First-principles data

With r2SCAN with independent particles and HSE06's gap, at 589 nm, we obtain for InSn2F5 (P-1, No. 2) a Δn at 589 nm (for hν < direct Eg) of 0.162 and a n at 589 nm (for ħω < direct Eg) of 1.98. With r2SCAN, we obtain for Rb3PdF5 (P4/mbm, No. 127) a frequency of the highest optical mode at q = 0 neglecting LO–TO splitting of 542 cm-1. With r2SCAN+rVV10, we obtain for RbLiHfSe3 (Cmcm, No. 63) an electron effective mass m* of 0.54 mₑ. Calculations on stibioclaudetite (SbAsO3) (P21/c) with r2SCAN+D4 yield an electron density-of-states effective mass of 1.67 mₑ, a minimum energy separation to the next conduction band for states near the CBM of 0.08 eV, a m*e along the lightest axis of 0.87 mₑ, an effective electron mass mn* in the direction of largest mass of 1.63 mₑ, a CB to CB+1 separation ΔE at the CBM k-point of 0.29 eV and a hole DOS mass of 6.84 mₑ. Calculations on InTeI (P21/c) with derived from a calculation of effective masses (r2SCAN on HSE06+D3's structure, without spin-orbit coupling) yield a r2SCAN mean in-plane electron effective mass me* of 0.70 mₑ. With r2SCAN, of the electrons alone, at long wavelengths, we obtain for alpha-LiIO3 a refractive index n of 1.853 and a birefringence Δn of 0.130. Experimentally, it has a refractive index of 1.86 (single crystal) and a size of the birefringence of 0.15 (α, single crystal, approximate, no - ne). Calculations on Pt4Be3 (I41/amd, No. 141) with r2SCAN yield a magnetization M of 0.00 Bohr magnetons per atom. Calculations on Cu2Te2I (Immm, No. 71) with r2SCAN+rVV10 yield a solar absorption efficiency of a flat surface of 50 %, a LSPR quality factor −ε′/ε″ (λ = 633 nm) of 1.57 and a reflectance (633 nm) of 43 %. Calculations on CaLaHg4 (P6/mmm) with PBEsol yield a V/N of 25.0 Å³/atom. With r2SCAN+rVV10, we obtain for CsP4O6Cl (P6/mmm, No. 191) a V/N of 16.5 Å³/atom. Calculations on Pb2(CN2)S (C2/m) with r2SCAN+rVV10 yield a magnetization M of 0.00 Bohr magnetons per atom. Calculations on LuCuAl (P-62m, No. 189) with r2SCAN yield a ΔEf of -0.49 eV atom⁻¹. Calculations on NbSnSb (Fmmm, No. 69) with r2SCAN+rVV10 yield a magnetization M of 0.00 Bohr magnetons per atom. Calculations on Cd2PI (I-42d, No. 122) with DD-RSH-CAM with spin-orbit coupling yield a calculated band-gap energy of 2.30 eV. With r2SCAN+rVV10, we obtain for Pb2Ru(CN)6 (P-3) a V/N of 16.5 Å³/atom. With r2SCAN+rVV10, we obtain for Mn3Ge2Te5 (P-3m1) a max. atomic moment of 4.38 μ_B, a μ0M of 0.00 T and an energy of the lowest non-ferromagnetic order relative to the ferromagnetic state of -102 meV per magnetic atom. With r2SCAN, we obtain for ScAl2 (P63/mmc, No. 194) a magnetization M of 0.00 Bohr magnetons per atom. With PBEsol, we obtain for Sc3SnB (Pm-3m, No. 221) a V/N of 19.5 Å³/atom. In experiments on it, the volume is 19.10 Å³/atom (diffraction). With HSE06, we obtain for MgTlSb (P4/nmm, No. 129) a calculated band-gap energy of 0.49 eV. With r2SCAN+rVV10, we obtain for CsBrF2 (P4/mmm, No. 123) a calculated band-gap energy of 2.85 eV. With r2SCAN+rVV10, we obtain for epsilon-TiO a solar absorption efficiency of a flat surface of 47 %, a LSPR quality factor −ε′/ε″ (λ = 633 nm) of 0.00, a reflectance (633 nm) of 52 %, a reflectivity difference ΔR between polarisations at λ = 633 nm of 0 points and a luminous transmittance in daylight (10 nm film) of 17 %. Calculations on K2YScO4 (C2/m, No. 12) with r2SCAN yield a magnetization M of 0.00 Bohr magnetons per atom. Calculations on VRuAs (P-62m) with r2SCAN yield a magnetization M of 0.00 Bohr magnetons per atom. Calculations on HfPI (Pmmn, No. 59) with r2SCAN+D4 yield an electron effective mass m* of 1.29 mₑ. With r2SCAN, we obtain for AgPd3O3 (Pmm2) a V/N of 13.3 Å³/atom. Calculations on SrPo6Te2 (P4/nmm, No. 129) with PBEsol yield a crystallographic density Dx of 8.26 g/cm3 and a DOS at the Fermi level of 0.38 per eV per atom. With vdW-DF3-opt2, we obtain for ScTeBr (Pmmn, No. 59) a magnetization M of 0.00 Bohr magnetons per atom. Calculations on CsScO2 (R3m) with PBEsol yield a V/N of 15.8 Å³/atom. Calculations on CaYAgS3 (R3m) with HSE06 yield a calculated band-gap energy of 1.61 eV. Calculations on CaAgF3 (R-3, No. 148) with r2SCAN+rVV10 yield a V/N of 14.7 Å³/atom. With the Bethe-Salpeter equation (on r2SCAN's bands, from HSE06's gap), we obtain for PI3 (P63cm, No. 185) (gap: HSE06) an energy of the lowest optically active exciton (with Eg from HSE06) of 2.55 eV. Calculations on Ba(BH4)I (R3m, No. 160) with r2SCAN yield a ΔEf of -0.82 eV atom⁻¹.